How well do first-principles methods describe orthorhombic GdNiO3?

Net moment. Calculations give 1.6 μB/atom with HSE06, 1.525 μB/atom with PBEsol, 1.6 μB/atom with r2SCAN, 1.6 μB/atom with r2SCAN+U, 1.598 μB/atom with PBE, 1.6 μB/atom with HISS and 1.6 μB/atom with PBE+U. Experiment gives 1.5 μB (saturation moment per atom, powder, in a saturating field, 2 K, magnetization to 14 T).